Computed values

According to OFR2, Ti3C2As (P63/mmc, no. 194) ((10-10) in-plane biaxial strain of -3%) has a near-Fermi-level density of states (DOS, window half-width ≈ 0.4 eV) of 0.370 states/eV per atom.

According to MACE-MPA-0 (machine-learned potential), Ru8Si (I4/mmm, no. 139) has a bulk modulus B0 of 269 GPa.

At the PET-OMAD-S (machine-learned potential) level, Ba3Sr3Zn2CdGe3 (Imm2, no. 44) shows a lowest Γ-point phonon frequency excluding acoustic modes (imaginary reported as negative) of 30.65 cm-1.

At the rev-vdW-DF2 level, 2H-WTe2 (P63/mmc) (-0.75% uniaxial strain along [11-20]) (remark: doubtful) shows a strong optical absorption onset E_onset at 10 μm⁻¹ of 1.369 eV.

According to PBE0-1/3, Mg6MnO8 (Fm-3m) has a maximum spin magnetic moment on a single atom of 3.042 Bohr magnetons.

At the PBEsol level, CuAgBiF8 (Cm) (-2.25% uniaxial strain along [100], other dimensions held) shows a near-Fermi-level density of states (DOS, window half-width ≈ 0.4 eV) of 0.364 states/eV per atom, a spin polarisation in the vicinity of the Fermi level of -10.53 %, a maximum spin magnetic moment on a single atom of 0.655 Bohr magnetons, an E(ε) − E(0) of 2.530 meV/atom and a uniaxial stress (tension positive) of -1.618 GPa.

At the MGGAC level, EuOBr (P4/nmm, no. 129) (uniaxial strain ε = +2.4% along [001]) shows a maximum spin magnetic moment on a single atom of 5.907 Bohr magnetons.

At the PBEsol+DMFT level, Ni2SiO4 spinel (pressurized to 10 GPa) shows a theoretical bandgap of 5.9 eV.

According to SevenNet-l3i5 (machine-learned potential), Cs3TlF4 (R3m) has a Hill-averaged shear modulus GH of 7.49 GPa, an isotropic Young's modulus in the Voigt–Reuss–Hill (VRH) scheme of 19.11 GPa, a c11 of 24.97 GPa, a c12 of 9.72 GPa, a c13 of 9.06 GPa and a c33 of 22.46 GPa.

According to r²SCAN, cubic CaSiO3 perovskite (Pm-3m, no. 221) has a cell volume per atom of 9 Å3/atom. Experiment gives CaSiO3 (P-1) a volume of 12.18 Å³/atom (diffraction).

At the vdW-DF-C09 level, Cs4Sn2Cl4IBr3 (Amm2, no. 38) shows a theoretical bandgap of 1.5 eV.

At the PET-OMAD-S (machine-learned potential) level, In3GaP3Sb (Cm, no. 8) (under uniaxial strain of +3% in the [010] direction, other dimensions fixed) shows an E(ε) − E(0) of 6.426 meV/atom and a uniaxial stress (tension positive) of 2.643 GPa.

According to RPA@r²SCAN, Cr3Pd (Pm-3n, no. 223) has a formation energy from the elements of 0.2 eV atom⁻¹.

According to HSE06+D3(BJ), AuCl3 (P21/c) has a theoretical lowest direct bandgap of 2.375 eV.

At the r²SCAN level, Cd4ZnO5 (R3m, no. 160) (pressurized to 4 GPa) shows a change in cell volume of -3.362 %.

At the r²SCAN level, Sc3RhNi2Ge3 (Amm2, no. 38) (+6.75% shear deformation between [001] and [010]) shows a mean nearest-neighbor separation of 2.551 angstrom, a shortest bond length from Sc to its first coordination sphere of 2.715 angstrom and a distance from Sc to its farthest first-shell neighbor of 3.458 angstrom.